First-principles data

With DFT-PBEsol, we obtain for Mg3 O4 Zn1 in P4/mmm, tetragonal (biaxial ε$_∥$ = -0.8%, (001) plane) a bulk modulus of 172 GPa. With PBE0@PBE, we obtain for Ge1 Mg1 N2 in R3m, rhombohedral a calculated band gap of 2.1 eV. Experimentally, Ge1 Mg1 N2 (Pna21) has a band gap of 4.28 eV (film, optical transmittance). With PET-MAD-S 1.6 (machine-learned potential), we obtain for Ag1 O2 Sc1 in P6$_3$/mmc, hexagonal a volume of 14 Å³ per atom. Calculations on Hf2InC MAX phase in P63/mmc with DFT-PBEsol yield a calculated band gap of 0.0 eV. Experiment gives it a band gap of 0 eV (211 MAX phase, a metal, no gap).